Calculations on RbCrSe2 in R-3m with DFT-LDA yield a formation enthalpy of -0.8 eV atom⁻¹.
With r2SCAN meta-GGA, we obtain for Ti4NbW3Cu4 in No. 2 (under 5 GPa pressure) a lattice parameter a of 6.272 Å, a b lattice parameter of 6.275 Å, a c-axis length of 9.323 Å, a crystallographic density D_x of 10.47 g/cm³, a mean nearest-neighbour distance of 2.616 Å and a shortest center-to-vertex distance in the Nb coordination polyhedron of 2.702 Å.
Calculations on TiSn3S7Se in No. 160 with r2SCAN meta-GGA yield a calculated energy band gap of 0.7 eV.
Calculations on ScNiGe in No. 62 with DFT (PBE) yield a formation enthalpy of -0.8 eV atom⁻¹.
Calculations on In2GaBP4 in Pmm2 with GLLB-SC yield a calculated energy band gap of 1.0 eV.
With HSE06+D3(BJ), we obtain for HgI in No. 216 (under 0.5 GPa pressure) (remark: doubtful: it includes the strain energy of another functional's geometry) an enthalpy relative to the I4/mmm phase of 509.6 meV per atom.
With TPSS, we obtain for o-HfO2 in No. 29 a formation enthalpy of -3.6 eV atom⁻¹. When HfO2 (phase not stated) is measured, the formation enthalpy is -1114 kJ/mol (298 K).
Calculations on C2N2S3 in No. 62 with r²SCAN+D3(BJ) yield a volume of 19 Å³ per atom. In experiments on it, the volume is 19.37 Å³/atom (diffraction).
Calculations on GeSe2 in No. 122 with mBJ (remark: doubtful) yield a directionally averaged hole effective mass (harmonic mean) of 0.675 m_e.
With r2SCAN meta-GGA, we obtain for Y6ScGaN8 in P2/m (+3% biaxial strain in the (001) plane, other dimensions held) a conduction-band effective mass of 0.27 m_e.
With DFT-LDA, we obtain for MnFeGe2 in No. 123 (-2.25% equibiaxial strain in (100), other strain components zero) a net magnetization of 0.1 μ_B/atom.
Calculations on Sr2AgSn in No. 11 with PET-OMat-S (machine-learned potential) yield a G_H of 14.24 GPa, a Hill Young's modulus E_H of 36.28 GPa, a Hill-averaged Poisson ratio of 0.274, a longitudinal sound velocity v_l (polycrystalline) of 3.061 km s⁻¹, a polycrystalline transverse sound velocity of 1.707 km s⁻¹ and a Debye temperature Θ_D from the average sound velocity of 174.4 K.